Simulation summary

crystal; space group; case; experiment; method; remark; atomic volume [Å3/atom]
TiSrO₃; Amm2; -; TiSrO3 (Pm-3m): volume 11.85 Å³/atom (diffraction); SCAN; -; 12.0
W2SSe3; P-3m1; P-3m1 order with 20% unlike pairs; -; PBE+D3(BJ); -; 19.2
α-Cr; -; -; volume 11.99 Å³/atom (diffraction); PBE; doubtful; 11.5
Zr₂CS MAX phase; P6₃/mmc; -1.2% biaxial strain in the (11-20) plane; unstrained Zr2CS (P63/mmc): volume 15.12 Å³/atom (diffraction); PET-OMAD-S (machine-learned potential); -; 14.8